Calculated properties

When C12H4F4Cl2O2 (P-1) is calculated with optPBE-vdW, the volume is 12.6 Å³/atom. We ran r2SCAN on CsHfBr3 (P63/mmc) and found that its volume is 32.8 Å³/atom. We ran rVV10 on Np2Rh2In (P4/mbm) and found that its volume is 21.7 Å³/atom. We ran PET-MAD-S 1.6 (machine-learned potential) on fluorite-type PtSn2 and found that its volume is 22.7 Å³/atom. Experimentally, PtSn2 (Fm-3m) has a volume of 22.25 Å³/atom (diffraction). We ran PBEsol on Y2LuHf3Ir6 (Immm) and found that its volume is 17.9 Å³/atom. When Co4NiPt4Cu (Cm) (at 6 GPa) is calculated with PBEsol, the volume is 12.3 Å³/atom. When ZrAuCuIn (F-43m) is calculated with PBEsol, the volume is 17.6 Å³/atom. We ran PBEsol on Ti3TaTl2C2 (P3m1) and found that its volume is 15.0 Å³/atom.